First-principles data

Formula  Symmetry  Functional  Volume [Å³ per atom]  measured
LaV2Al20  Fd-3m  revTPSS  16.5  volume = 16.99 Å³/atom (293 K, diffraction)